Computed values

crystal  space group  case  method  remark  calculated band gap Eg [eV]  experiment
Ba2MgAlBO6  R3m  -  DD-RSH-CAM  -  7.1  -
chalcopyrite MgSiAs2  -  -  HSE06  -  1.8  band gap 1.83 eV
ScInW2O8  P-3m1  at 4 GPa  PBEsol  -  2.5  -
PtCoLaAs2  No. 119  -  PBEsol+DMFT  -  0.0  -
ScLaS2  No. 166  -  r2SCAN  -  0.0  -
ScAsO4  No. 65  -  r2SCAN  -  1.4  -
AlIn2NP2  No. 156  -  MS0  -  0.0  -
RuPSe  No. 14  under biaxial strain of +0.75% in the (001) plane  PBEsol+DMFT  -  0.3  -
ZnHgCd2Te2SeS  No. 25  -  PBEsol  doubtful: the gap is so narrow that the bands may be crossed or inverted  0.1  -
InBi2O4F  No. 12  -  B1WC  -  3.4  -
Al2O3  No. 194  at 4 GPa  LDA  -  4.5  Al2O3 (sapphire, R-3c) at ambient pressure: band gap 9.0 eV
Hf4ZrS5Se5  P3m1  -  HISS  -  1.2  -
TiCo2Sn  I4/mmm  -  r2SCAN  -  0.0  -
SnMoSSe3  No. 156  -  HISS+SOC  -  0.0  -
AlZnV4N2  No. 187  -  PBEsol+DMFT  -  0.0  -
1T-HfS2  P-3m1  -4.5% uniaxial strain along [11-20], other dimensions held  SOGGA11-X  -  3.0  unstrained HfS2 (1T, CdI2-type, P-3m1): band gap 1.99 eV (300 K, optical absorption)
Cr3N  No. 182  under biaxial strain of -4.5% in the (0001) plane  HSE12s  -  0.0  -
ZrLi2Cs2Se4  No. 21  -  CAM-B3LYP  -  6.3  -
InZnZr4N2  No. 187  with the lattice vectors of Ti4ZnInN2  HSE06  -  0.0  -
Be2KBO3F2  No. 155  -  PBEsol+D3(BJ)  -  6.3  optical gap 8.43 eV (UV absorption edge)
GaInZnS4  No. 82  with the lattice vectors of ZnInGaSe4  DD-RSH-CAM  -  2.9  -
wurtzite GaN  No. 186  sheared by +2.25% between the [11-20] and [1-100] axes  HISS  -  4.0  unstrained GaN (wurtzite, P63mc): band gap 3.4 eV (at Γ)
Ag2CaSiS4  No. 121  -  HSE06  -  2.9  -
InCr4  No. 87  -  LDA  -  0.0  -
Hf2CdCaO6  No. 44  -  HSE06  -  4.5  -
stannite CdCu2SiTe4  -  ε_biax = +3% in the (110) plane, all other strains zero  HISS+SOC  -  1.2  -
Ca3GeO5  No. 215  -  BLYP  -  2.5  -
La4O  No. 221  -  TM  -  0.0  -
SbInSe2  R3m  on the lattice of AlInSe2  BEEF-vdW  -  0.0  -
Zr4B2TeSe  No. 187  -  HISS  -  0.0  -
PbS2  Pa-3  -  sX-LDA  -  1.0  -
Al2GaAs2Sb  No. 119  under uniaxial strain of +0.75% in the [100] direction  GW (G0W0@PBEsol)  -  1.6  -